When ZrIr6Al (P4/mmm, no. 123) (uniaxial strain ∥ [001]: -2%) is calculated with r²SCAN, the cell length a is 3.950 Å, the length of lattice vector c is 7.544 Å, the ρ is 17.94 g/cm^3, the average nearest-neighbour interatomic distance is 2.702 Å, the shortest Ir nearest-neighbour distance is 2.672 Å and the maximum distance from Ir to its first-shell neighbors is 2.793 Å.
When Mg4Ge3Se5Te2 (R3m, no. 160) ((0001) biaxial strain, ε = -3%) is calculated with HSE, the cell length a is 3.887 Å, the length of lattice vector c is 69.97 Å, the ρ is 5.253 g/cm^3, the average nearest-neighbour interatomic distance is 2.768 Å, the shortest Se nearest-neighbour distance is 2.730 Å and the maximum distance from Se to its first-shell neighbors is 2.805 Å.
We ran r²SCAN on Ca2BiGaS5 (Cmc21, no. 36) (at 6 gigapascals) and found that its cell length a is 3.770 Å, its unit-cell parameter b is 16.94 Å, its length of lattice vector c is 11.71 Å, its ρ is 4.610 g/cm^3, its average nearest-neighbour interatomic distance is 2.501 Å and its mean bond length between the Ga site and its 5 nearest neighbours is 2.489 Å.
We ran r²SCAN on VCd12 (Im-3, no. 204) and found that its cell length a is 8.283 Å, its ρ is 8.182 g/cm^3 and its average nearest-neighbour interatomic distance is 2.987 Å.
When Ba3Tb2O5Cl2 (I4/mmm, no. 139) ((110) biaxial strain, ε = +2.4%) is calculated with GGA-PBEsol, the cell length a is 4.427 Å, the length of lattice vector c is 25.29 Å, the ρ is 5.905 g/cm^3, the average nearest-neighbour interatomic distance is 2.494 Å, the shortest Tb nearest-neighbour distance is 2.152 Å and the maximum distance from Tb to its first-shell neighbors is 2.234 Å. When unstrained Ba3Tb2O5Cl2 (I4/mmm) is measured, a = 4.432, c = 24.765 Å (single crystal, 200 K, single-crystal X-ray diffraction).
We ran HSE06+D3 on C2N4O4Te3 (C2/c, no. 15) and found that its cell length a is 14.36 Å, its unit-cell parameter b is 9.144 Å, its length of lattice vector c is 9.192 Å, its ρ is 3.564 g/cm^3, its average nearest-neighbour interatomic distance is 1.506 Å and its β (conventional cell) is 125.5 deg.
When Mg2Hg3Te5 (I-4m2, no. 119) ((001) biaxial strain, ε = -0.8%) is calculated with HSE, the cell length a is 4.590 Å, the length of lattice vector c is 32.75 Å, the ρ is 6.202 g/cm^3, the average nearest-neighbour interatomic distance is 2.809 Å, the shortest Te nearest-neighbour distance is 2.792 Å and the maximum distance from Te to its first-shell neighbors is 2.841 Å.
We ran HSE06+D3 on C24H20Si (P-421c, no. 114) ((110) biaxial strain, ε = -1%) and found that its cell length a is 11.39 Å, its length of lattice vector c is 6.708 Å, its ρ is 1.285 g/cm^3, its average nearest-neighbour interatomic distance is 1.129 Å, its shortest H nearest-neighbour distance is 1.082 Å and its maximum distance from H to its first-shell neighbors is 1.085 Å. Experimentally, unstrained C24H20Si (P-421c) has a = 11.448, c = 7.064 Å (293 K, diffraction).
When SrTiP2O8 (C2/c, no. 15) is calculated with r²SCAN, the cell length a is 16.51 Å, the unit-cell parameter b is 5.184 Å, the length of lattice vector c is 8.151 Å, the ρ is 3.467 g/cm^3, the average nearest-neighbour interatomic distance is 1.650 Å and the β (conventional cell) is 116.7 deg. As measured, it has a = 16.462, b = 5.172, c = 8.119 Å (single crystal, single-crystal X-ray diffraction, on the paper's own axes) and a density of 3.492 g/cm³ (single crystal, 298 K, X-ray density, single-crystal X-ray diffraction).
We ran GGA-PBEsol on MgZn4S4Se (Imm2) and found that its cell length a is 3.866 Å, its unit-cell parameter b is 3.867 Å, its length of lattice vector c is 27.40 Å, its ρ is 3.997 g/cm^3 and its average nearest-neighbour interatomic distance is 2.352 Å.
When CdPo (F-43m) is calculated with r²SCAN, the cell length a is 6.752 Å, the ρ is 6.934 g/cm^3 and the average nearest-neighbour interatomic distance is 2.924 Å. In the lab, CdPo (F-43m) shows a = 6.665 Å and a density of 7.2 g/cm³ (sphalerite).
We ran GGA-PBEsol on MnFePtCo (Imm2) (-3.6% uniaxial strain along [100]) and found that its cell length a is 3.455 Å, its unit-cell parameter b is 3.691 Å, its length of lattice vector c is 7.369 Å, its ρ is 12.89 g/cm^3, its average nearest-neighbour interatomic distance is 2.502 Å and its shortest Co nearest-neighbour distance is 2.476 Å.
We ran HSE06+D3 on C10H14MgN4O8 (P-1, no. 2) (at 2 gigapascals) and found that its cell length a is 5.089 Å, its unit-cell parameter b is 6.882 Å, its length of lattice vector c is 9.484 Å, its ρ is 1.813 g/cm^3, its average nearest-neighbour interatomic distance is 1.139 Å and its shortest N nearest-neighbour distance is 1.309 Å.
We ran r²SCAN on SiSn (P3m1, no. 156) and found that its cell length a is 4.248 Å, its length of lattice vector c is 34.78 Å, its ρ is 4.484 g/cm^3, its average nearest-neighbour interatomic distance is 2.601 Å and its minimum pair distance r_min around Sn sites is 2.599 Å.
We ran r²SCAN on Nb6V (R-3, no. 148) and found that its cell length a is 12.20 Å, its length of lattice vector c is 2.829 Å, its ρ is 8.317 g/cm^3, its average nearest-neighbour interatomic distance is 2.779 Å, its shortest Nb nearest-neighbour distance is 2.779 Å and its maximum distance from Nb to its first-shell neighbors is 3.324 Å.
When Cu3AsSe4 (P-43m, no. 215) is calculated with r²SCAN, the cell length a is 5.557 Å, the ρ is 5.625 g/cm^3, the average nearest-neighbour interatomic distance is 2.395 Å, the shortest As nearest-neighbour distance is 2.482 Å and the maximum distance from As to its first-shell neighbors is 2.482 Å. As measured, Cu3AsSe4 (sphalerite) has a density of 5.61 g/cm³ (experimental).